- cubic PdSe₂: a Pourbaix diagram (r2SCAN, with tabulated energies of ions and oxides) share of its atoms other than O and H that dissolve or leave as gas at pH 1 and 0.8 V 67 %, volume of the solids with oxygen that it turns into at pH 1 and 0.8 V, over its own 0.4, driving force to decompose in water at pH 1 and 0.8 V 0.21 eV per atom